{"formula": "MnNi5Al", "sg": "P4/mmm", "xc": "TM", "remark": "not the ground state", "computed energy band gap [eV]": 0.00}
{"formula": "GaAl3P3Bi", "sg": "R3m", "xc": "HSE", "computed energy band gap [eV]": 0.79}
{"formula": "CaMnPH", "sg": "P63mc", "xc": "MS-B86bl", "remark": "not the ground state; doubtful: it relaxed to a cell whose proportions differ from the given one's by over 8%", "computed energy band gap [eV]": 0.00}
{"formula": "KGaGeO4", "sg": "I-4", "case": "I-4 ordering, 33% unlike pairs", "xc": "HSE", "computed energy band gap [eV]": 3.90}
{"formula": "Ba4Hf3O10", "sg": "I4/mmm", "case": "-3% [001] uniaxial strain, lateral dimensions fixed", "xc": "r²SCAN", "computed energy band gap [eV]": 4.12}
{"formula": "Na2HgSiSSe3", "sg": "Cm", "case": "same cell size and shape as Ag2HgSiSSe3", "xc": "HSE", "computed energy band gap [eV]": 1.87}
{"formula": "MnFe2CoNi2", "sg": "Pmmm", "xc": "GGA-PBEsol", "computed energy band gap [eV]": 0.00}
{"formula": "KBiHf2O6", "sg": "R3", "xc": "DSH", "computed energy band gap [eV]": 5.80}
{"formula": "Ti2PtNiGe2", "sg": "R3m", "xc": "DD-r2SCANH", "computed energy band gap [eV]": 1.08}
{"formula": "rock-salt SnTe", "sg": "Fm-3m", "case": "+1% uniaxial strain along [111]", "xc": "vdW-DF-cx", "computed energy band gap [eV]": 0.00, "measured": "unstrained SnTe (NaCl type, Fm-3m): band gap 0.18 eV (300 K)"}
{"formula": "Pb4MgS3Se2", "sg": "I4mm", "xc": "GGA-PBEsol", "computed energy band gap [eV]": 0.52}
{"formula": "PdPtB", "sg": "Pmn21", "xc": "r2SCAN+rVV10", "computed energy band gap [eV]": 0.00}
{"formula": "C5H4N2O2", "sg": "P21/m", "case": "-3% [010] uniaxial strain", "xc": "HSE06+D3", "computed energy band gap [eV]": 4.37}
{"formula": "Ti2ZnGa3", "sg": "Cmmm", "case": "-1% [100] uniaxial strain", "xc": "HISS", "computed energy band gap [eV]": 0.00}
{"formula": "RbZnAuTe2", "sg": "Cmme", "case": "(010) biaxial strain, ε_∥ = +2.4%, ε_⊥ = 0", "xc": "GGA-PBEsol", "computed energy band gap [eV]": 1.15}
{"formula": "SrVMnP2", "sg": "I-4m2", "xc": "r²SCAN", "remark": "doubtful", "computed energy band gap [eV]": 0.00}
{"formula": "Li2HgSiSe3Te", "sg": "Cc", "xc": "rVV10", "computed energy band gap [eV]": 0.89}
{"formula": "BaIn6Al2", "sg": "P4/mmm", "xc": "HSE03+SOC", "computed energy band gap [eV]": 0.00}
{"formula": "W3B4", "sg": "Immm", "xc": "GGA-PBEsol", "computed energy band gap [eV]": 0.00}
{"formula": "cinnabar-type mercuric selenide", "case": "+3.6% shear, axes [11-20] and [1-100]", "xc": "rev-vdW-DF2", "remark": "doubtful: two programs disagree under rev-vdW-DF2", "computed energy band gap [eV]": 0.56, "measured": "unstrained HgSe (F-43m): band gap 0.0 eV (zero-gap material)"}
{"formula": "BeCu2SiTeSe3", "sg": "P1", "xc": "HSE", "computed energy band gap [eV]": 1.89}
{"formula": "Hf2IrGa3", "sg": "R-3m", "xc": "DFT-LDA", "computed energy band gap [eV]": 0.00}
{"formula": "RuGe", "sg": "P63/mmc", "case": "relaxed from the NiAs structure type", "xc": "HSEsol", "computed energy band gap [eV]": 0.00, "measured": "RuGe (B20 cubic, P213): band gap 0.15 eV (ceramic, electrical resistivity)"}
{"formula": "Ti2Nb4Ni9", "sg": "Cm", "xc": "HSE", "computed energy band gap [eV]": 0.00}
{"formula": "ScSbSe3", "sg": "P21/m", "case": "(001) biaxial strain, ε_∥ = +1.6%, ε_⊥ = 0", "xc": "rVV10", "computed energy band gap [eV]": 0.71}
{"formula": "Tl2PdF3Br", "sg": "Amm2", "case": "+6.75% shear, axes [001] and [100]", "xc": "B3PW91", "computed energy band gap [eV]": 3.21}
{"formula": "La6WO12", "sg": "R-3", "xc": "r2SCAN0", "computed energy band gap [eV]": 5.66}
{"formula": "Cs3MoO3H3", "sg": "R3", "case": "-1% [1-100] uniaxial strain", "xc": "HSE", "computed energy band gap [eV]": 4.12}
{"formula": "layered perovskite distrontium titanate", "case": "+4.5% shear, axes [110] and [001]", "xc": "HSE", "computed energy band gap [eV]": 3.53, "measured": "unstrained Sr2TiO4 (I4/mmm): band gap 3.5 eV (powder, UV-Vis against BaSO4)"}
{"formula": "L12 Pt3Al", "xc": "v2-sregTM", "computed energy band gap [eV]": 0.00}
{"formula": "Pt2Mo-type VNi2", "case": "+4.5% shear, axes [010] and [100]", "xc": "r2SCAN+rVV10", "computed energy band gap [eV]": 0.00}
{"formula": "Mg4ZnTe5", "sg": "R-3m", "xc": "HSE", "computed energy band gap [eV]": 0.34}